When Ni2B (I4/mcm) is measured, the bulk modulus is 236.8 GPa (powder, high-pressure X-ray diffraction).
Task: estimate the r2SCAN result for Ni2B [#140].
Answer: bulk elastic modulus 277 GPa